Calculated properties

3R-LaCuO₂ was studied in r²SCAN, where its rigidity modulus equals 27 GPa and its E equals 75 GPa. Within r²SCAN, NaThAgAs₂ [P3m1, trigonal] is found to have a rigidity modulus of 25 GPa and an E of 58 GPa. Within r²SCAN, ZnSi₃P₂ [I4̄m2, tetragonal] is found to have a rigidity modulus of 61 GPa and an E of 151 GPa. Within r²SCAN, CaSiTeO₆ [P6₃22, hexagonal] is found to have a rigidity modulus of 62 GPa and an E of 160 GPa. Within r2SCAN+rVV10, HgIn₂Se₂Br₃ [P1̄, triclinic] is found to have a rigidity modulus of 5 GPa and an E of 13 GPa. Within r²SCAN, Li₂Sc₂CO₂ [R3̄m, rhombohedral] is found to have a rigidity modulus of 106 GPa and an E of 253 GPa. Lu₂ZnS₄ [P3m1, trigonal] was studied in r2SCAN+rVV10, where its rigidity modulus equals 35 GPa and its E equals 92 GPa. Within r2SCAN+rVV10, ZnBeSe₂ [P4̄m2, tetragonal] is found to have a rigidity modulus of 40 GPa and an E of 102 GPa. NbMoSi [Fmmm] was studied in GGA-PBEsol, where its rigidity modulus equals 111 GPa and its E equals 287 GPa. Within r2SCAN+U, FeMoO₃ [P1̄, triclinic] is found to have a rigidity modulus of 49 GPa and an E of 134 GPa. Within r²SCAN, TcMn₃B₄ [Cmc2₁, orthorhombic] is found to have a rigidity modulus of 175 GPa and an E of 423 GPa. chalcopyrite Ga₀.₅Al₀.₅N was studied in r²SCAN, where its rigidity modulus equals 122 GPa and its E equals 304 GPa. Within r²SCAN, CoBO₃ [C2/c, monoclinic] is found to have a rigidity modulus of 194 GPa and an E of 474 GPa. stannite Cu₂ZnGeTe₄ was studied in r2SCAN+rVV10, where its rigidity modulus equals 26 GPa and its E equals 68 GPa. GeNb₉O₉Br₂₀F [Cm, monoclinic] was studied in r²SCAN, where its rigidity modulus equals 12 GPa and its E equals 29 GPa. Zr5Sn3B [P63/mcm] was studied in r²SCAN, where its rigidity modulus equals 82 GPa and its E equals 199 GPa. ThRu4As10P2 [Imm2] was studied in r²SCAN, where its rigidity modulus equals 100 GPa and its E equals 242 GPa. Within r2SCAN+rVV10, SnGe2Se3 [P3m1] is found to have a rigidity modulus of 24 GPa and an E of 60 GPa. V₃NiB₅ [Cmcm, orthorhombic] was studied in r²SCAN, where its rigidity modulus equals 221 GPa and its E equals 529 GPa. B₃O₂F₅ [P2₁, monoclinic] was studied in r²SCAN, where its rigidity modulus equals 17 GPa and its E equals 40 GPa. Within r2SCAN+rVV10, Ba₆IrPtBi [P312, trigonal] is found to have a rigidity modulus of 3 GPa and an E of 9 GPa. ordered CdSe₀.₅S₀.₅ [R3m, rhombohedral] was studied in r²SCAN, where its rigidity modulus equals 16 GPa and its E equals 44 GPa. ZrIBr [Cm, monoclinic] was studied in r²SCAN, where its rigidity modulus equals 12 GPa and its E equals 31 GPa. Ta2V3Al [P63/mmc] was studied in GGA-PBEsol, where its rigidity modulus equals 63 GPa and its E equals 170 GPa. ordered CdTe₀.₂₅Se₀.₇₅ [Pmm2, orthorhombic] was studied in r2SCAN+rVV10, where its rigidity modulus equals 14 GPa and its E equals 39 GPa. Within r2SCAN+rVV10, KNbTe2 [R3m] is found to have a rigidity modulus of 31 GPa and an E of 77 GPa. Within r²SCAN, SnTa₂O₆ [P4, tetragonal] is found to have a rigidity modulus of 71 GPa and an E of 181 GPa. Within r2SCAN+U, spinel ZnFe2O4 [Fd-3m] is found to have a rigidity modulus of 75 GPa and an E of 198 GPa. When ZnFe2O4 (Fd-3m) is measured, the shear modulus is 62.5 GPa (single crystal, Hill average of ultrasonic elastic constants of Watanabe et al.). Mn₃Te [P1̄, triclinic] was studied in r²SCAN, where its rigidity modulus equals 19 GPa and its E equals 51 GPa. Li₄MgHf₁₅N₂₀ [P4/m, tetragonal] was studied in r²SCAN, where its rigidity modulus equals 191 GPa and its E equals 458 GPa. LiCu₂Si₃P₃S₃ [P31m, trigonal] was studied in r²SCAN, where its rigidity modulus equals 45 GPa and its E equals 114 GPa. K₃Ta₂As [Cmcm, orthorhombic] was studied in r²SCAN, where its rigidity modulus equals 8 GPa and its E equals 21 GPa.